{"formula": "rhombohedral Mo2V3Co", "sg": "No. 166", "xc": "PET-OMat-S (machine-learned potential)", "formation energy [eV/atom]": -0.01}
{"formula": "YSc2Al", "sg": "P4mm", "case": "(110) surface, 9.4 Å film", "xc": "r²SCAN", "E_surf [J/m2]": 1.12}
{"formula": "CaCuBi", "sg": "P4/nmm", "case": "(100) surface, 11.3 Å film", "xc": "SevenNet-l3i5 (machine-learned potential)", "E_surf [J/m2]": 0.48}
{"formula": "monoclinic In6GaP4As3", "sg": "No. 8", "case": "Sn replacing As (Sn_As) (next to 4 In), substitution level 1/9", "xc": "r²SCAN", "substitution energy [eV]": 1.77}
{"formula": "orthorhombic TaVB3", "sg": "No. 63", "case": "(0 0 1) facet, thickness t = 4.6 Å", "xc": "GGA-PBEsol", "E_surf [J/m2]": 3.66}
{"formula": "AmI2", "sg": "P21/c", "xc": "GGA-PBEsol", "a-axis lattice constant [Å]": 7.238, "b-axis lattice constant [Å]": 8.059, "lattice parameter c [Å]": 7.684, "measured": "a = 7.677, b = 8.311, c = 7.925 Å (diffraction, on the paper's own axes)"}
{"formula": "minium (lead(II,IV) oxide)", "case": "Cd replacing Pb (Cd_Pb) (6-fold site), substitution level 1/12", "xc": "WC", "remark": "doubtful", "total spin magnetic moment of the cell [Bohr magnetons]": 0.452, "largest atomic spin magnetic moment [Bohr magnetons]": 0.044}
{"formula": "cubic ordered Hg0.75Zn0.25S", "sg": "No. 215", "case": "Cd replacing Zn (Cd_Zn), substitution level 1/4", "xc": "r²SCAN", "substitution energy [eV]": 0.29}
{"formula": "CdHgTe2", "case": "(001) film, about 12 Å thick (on the ordered crystal's own axes), with S for the outermost Te", "xc": "HSE", "computed minimum direct band gap [eV]": 1.205}
{"formula": "cubic PdAgZn2", "sg": "No. 225", "xc": "r²SCAN", "electronic DOS in a window of about ±0.4 eV centered on the Fermi energy [states/eV per atom]": 0.295}
{"formula": "tetragonal Sr4Sb2N", "sg": "No. 139", "xc": "HISS", "computed E_gap [eV]": 0.00}
{"formula": "tetragonal MgCu2Zn4", "sg": "No. 139", "case": "In replacing Mg (In_Mg), substitution level 1/4", "xc": "r²SCAN", "substitution energy [eV]": 0.82}